{"compound": "LaNpO2Te", "space_group": "Cmcm", "method": "r2SCAN", "formation energy [eV atom⁻¹]": -3.12}
{"compound": "MoMnCo", "space_group": "Imma", "method": "r2SCAN", "formation energy [eV atom⁻¹]": 0.07}
{"compound": "CeV2O6(IO3)", "space_group": "Pbcm", "method": "r2SCAN", "formation energy [eV atom⁻¹]": -2.24}
{"compound": "BaPd2SnAs", "space_group": "I4/mmm", "method": "r2SCAN", "formation energy [eV atom⁻¹]": -0.82}
{"compound": "SiSe2", "space_group": "I4/mcm", "method": "r2SCAN+rVV10", "formation energy [eV atom⁻¹]": -0.47, "expt.": "SiSe2 (Ibam): formation enthalpy = -180 kJ/mol (298 K, thermochemical tables)"}
{"compound": "Bi2MnFeO6", "space_group": "P1", "method": "r2SCAN+U", "formation energy [eV atom⁻¹]": -1.59}
{"compound": "ThNp3S4", "space_group": "Cmmm", "method": "r2SCAN", "formation energy [eV atom⁻¹]": -2.07}
{"compound": "Tl3ZnBr5", "space_group": "I4/mcm", "method": "r2SCAN+rVV10", "formation energy [eV atom⁻¹]": -0.99}
{"compound": "SrPd4P6", "space_group": "C2/c", "method": "r2SCAN", "formation energy [eV atom⁻¹]": -0.67}
{"compound": "ZrRh2Cu", "space_group": "P4/mmm", "method": "r2SCAN", "formation energy [eV atom⁻¹]": -0.65}
{"compound": "RhSi2O(PO4)3", "space_group": "P321", "method": "r2SCAN", "formation energy [eV atom⁻¹]": -2.34}
{"compound": "Ni2Pd6Cu", "space_group": "Fmmm", "method": "r2SCAN", "formation energy [eV atom⁻¹]": -0.04}
{"compound": "PuOsGeH2", "space_group": "Cmcm", "method": "r2SCAN", "formation energy [eV atom⁻¹]": -0.46}
{"compound": "Na3ZnIn3Cl8", "space_group": "R-3m", "method": "r2SCAN+rVV10", "formation energy [eV atom⁻¹]": -1.49}
{"compound": "NaNiIrF6", "space_group": "P-31c", "method": "r2SCAN+U", "formation energy [eV atom⁻¹]": -2.15}
{"compound": "Ba2PuNbO6", "space_group": "C2/m", "method": "r2SCAN+U", "formation energy [eV atom⁻¹]": -3.33}
{"compound": "PdPtBi", "space_group": "C2/m", "method": "r2SCAN", "formation energy [eV atom⁻¹]": -0.19}
{"compound": "Ca2Pt4GeSb3", "space_group": "P-4m2", "method": "r2SCAN", "formation energy [eV atom⁻¹]": -0.77}
{"compound": "C7H14Cl2N4O2Zn", "space_group": "P-1", "method": "r2SCAN+rVV10", "formation energy [eV atom⁻¹]": -0.35}
{"compound": "AgMn5Cl12", "space_group": "C2/m", "method": "r2SCAN+U+rVV10", "formation energy [eV atom⁻¹]": -1.44}
{"compound": "Sc5Mg2Rh2Cu", "space_group": "P4/mbm", "method": "r2SCAN", "formation energy [eV atom⁻¹]": -0.45}
{"compound": "Pd2Pt3Ag", "space_group": "P4/mmm", "method": "r2SCAN", "formation energy [eV atom⁻¹]": -0.01}
{"compound": "TlFe(CO3)2", "space_group": "R-3", "method": "r2SCAN+U", "formation energy [eV atom⁻¹]": -1.51}
{"compound": "Gd2YIrAu2In3", "space_group": "Amm2", "method": "r2SCAN", "formation energy [eV atom⁻¹]": -0.83}